DFT results

Compound, Symmetry, Case, lab value, Theory, Remark, Average volume per atom [Å³/atom]
rhombohedral Sc2SbAsO6, R3m, ε_biax = -1.6% in the (10-10) plane, -, r2SCAN, -, 14
rhombohedral NaNCO, R3m, -, volume = 13.93 Å³/atom (diffraction), PBEsol, -, 14
orthorhombic Hg3ZnSeTe3, Pmm2, ε_biax = +1.6% in the (001) plane, -, HISS, -, 32
hexagonal ScSe, P-6m2, -, ScSe (Fm-3m): volume = 20.09 Å³/atom (diffraction), MACE-MPA-0 (machine-learned potential), -, 21
trigonal Hf3PtS3Se5, P3m1, ε_biax = -1% in the (0001) plane, -, r2SCAN+rVV10, -, 23
rhombohedral AlBAs2, R3m, -3% [1-100] uniaxial strain, -, CHGNet 0.3.0 (machine-learned potential), doubtful: it relaxed to a cell whose proportions differ from the given one's by over 8%, 18
hexagonal W2MoS4Se2, P-6m2, -, -, HSE06+D3(BJ), -, 18
tetragonal HfAgZn, P4/nmm, -, -, PET-MAD-S 1.6 (machine-learned potential), -, 18
monoclinic ZnSnS2, C2/m, -, -, PET-OMat-S (machine-learned potential), -, 21
monoclinic Ni10SnSi, C2/m, -, -, PBEsol, -, 11
tetragonal Fe4PdPt3, I4/mmm, -, -, PBEsol, -, 13
LaLuCo2Si2, Imma, -, -, r2SCAN, -, 19